First-principles data

Calculations on the (0 1 1) surface of InAl2Sb3 (indium aluminum antimonide) [Amm2] with r2SCAN+rVV10 (remark: may be polar) yield a surface formation energy of 0.7 J/m².
Calculations on the (1 1 2) surface of BaAg2Sn2 intermetallic [I4/mmm] with r2SCAN yield a work function of 3.9 eV.
Calculations on CsCu4S3 (cesium copper sulfide) [P4/mmm] with optB86b-vdW yield an E_form of -0.5 eV/atom.
With r2SCAN+rVV10, we obtain for cubic silicon nitride a volume per atom of 8 A^3/atom. In the lab, Si3N4 (P63/m) shows a volume of 10.39 Å³/atom (200 K, diffraction).
With rev-vdW-DF2, we obtain for Ge2Si2IBr [P3m1] a volume per atom of 27 A^3/atom.
Calculations on Mo19Si5 (molybdenum silicide) [Pmmm] with r2SCAN yield a bulk modulus B0 of 263 GPa.
With r2SCAN, we obtain for GaPb2SbO6 [R3] a volume per atom of 17 A^3/atom.
Calculations on KBaSb (potassium barium antimonide) [F-43m] with r2SCAN yield a bulk modulus B0 of 21 GPa.
Calculations on LiMgGeSi2N5 [P21] with r2SCAN yield an ε_elec from r2SCAN of 4.34.
With HSE06, we obtain for RuTe2 [Pa-3] a calculated direct band gap of 1.02 eV.
Calculations on Ca2Lu3Zn2N5 [I4/mmm] with r2SCAN yield a mean imaginary relative permittivity ε″ due to interband transitions in the 800–2500 nm range of 7.8, a ⟨σ_abs⟩/V over the 700–1350 nm band for a small sphere in H₂O of 17.4 μm² per μm³ and a ⟨σ_abs⟩/V over the 400–700 nm band for a small sphere in H₂O of 13.5 μm² per μm³.
With r2SCAN+rVV10, we obtain for BaPr5P4 (barium praseodymium phosphide) [R-3m] an E_form of -1.4 eV/atom.
With r2SCAN, we obtain for Ba3Zn2Ga4 intermetallic [Cmmm] an energy relative to competing phases of 35 meV/atom.
Calculations on Al2Mg3Si6O18 [Cccm] with DD-r2SCANH yield a calculated bandgap energy of 9.0 eV.
Calculations on barium antimonate [P-31m] (temperature: 300) with r2SCAN yield a largest principal value of the r2SCAN BTE lattice thermal conductivity tensor at 300 K of 10.60 W/m·K, an isotope-pure κph at T = 300 K, averaged over directions (BTE, r2SCAN) of 8.44 W/m·K, a r2SCAN BTE 4ph share of heat-carrying phonon scattering at T = 300 K of 7.0 %, a phonon mean free path at 50% cumulative lattice thermal conductivity at 300 K (BTE, r2SCAN) of 25.3 nm, a phononic thermal conductivity κph parallel to the crystallographic a axis at 300 K from the BTE at the r2SCAN level of 10.60 W/m·K and a b-axis lattice thermal conductivity at 300 K from the Boltzmann transport equation with r2SCAN of 10.60 W/m·K.
With r2SCAN+rVV10, we obtain for cesium trichlorostannate [I23] a magnetic moment of 0.0 μ_B/atom.
Calculations on Ti2Ba2NF9 [P2] with r2SCANh yield a magnetic moment of 0.0 μ_B/atom.
With r2SCAN, we obtain for barium zirconium selenide [P63] a volume per atom of 30 A^3/atom.
Calculations on Ba4Pt9Au3 [R-3m] with r2SCAN yield a volume per atom of 25 A^3/atom.
With r2SCAN+rVV10, we obtain for La2RuN3 (lanthanum ruthenium nitride) [Immm] a G of 87 GPa and a modulus of elasticity of 221 GPa.
Calculations on hafnium dibromide [P63/mmc] (carriers: holes) with PBEsol, with the gap widened to HSE06's yield an electronic dielectric constant with a scissor shift to the HSE06 band gap of 8.8 and a static dielectric constant with the band gap corrected to the HSE06 value of 9.0.
With r2SCAN, we obtain for the (120) surface of Fe5CoB2 [Pmn21] a surface formation energy of 2.8 J/m².
Calculations on Ca2TeF2 [P-3m1] with r2SCAN yield a bulk modulus B0 of 52 GPa.
Calculations on the (1 0 -1) surface of CoAlB2O6 [P21/c] (treated as non-magnetic) with r2SCAN yield a surface formation energy of 1.9 J/m².
With r2SCAN, we obtain for AlZn2PTe2 [Cmc21] a volume per atom of 26 A^3/atom.
Calculations on Cs2InHfV3O12 [P213] with r2SCAN+U yield a G of 39 GPa and a modulus of elasticity of 97 GPa.
With r2SCAN, we obtain for TaW3 intermetallic [Fm-3m] a calculated bandgap energy of 0.0 eV.
Calculations on K2NaPO4 [Pnma] with r2SCAN yield a bulk modulus B0 of 42 GPa.
Calculations on potassium hydroxide [Cmc21] with r2SCAN+rVV10 yield a magnetic moment of 0.0 μ_B/atom.
With r2SCAN+rVV10, we obtain for samarium oxybromide [P4/nmm] an E_form of -3.3 eV/atom. In the lab, SmOBr (P4/nmm) shows a formation enthalpy of -3.252 eV per atom (with estimated heat capacities, at 298 K, by Knudsen effusion).
Calculations on Sc7As4Te3 [R-3m] with PBEsol yield an E_form of -1.4 eV/atom.
With r2SCAN, we obtain for the (01-12) surface of Ba3Gd4O9 (barium gadolinium oxide) [R32] a surface formation energy of 0.9 J/m².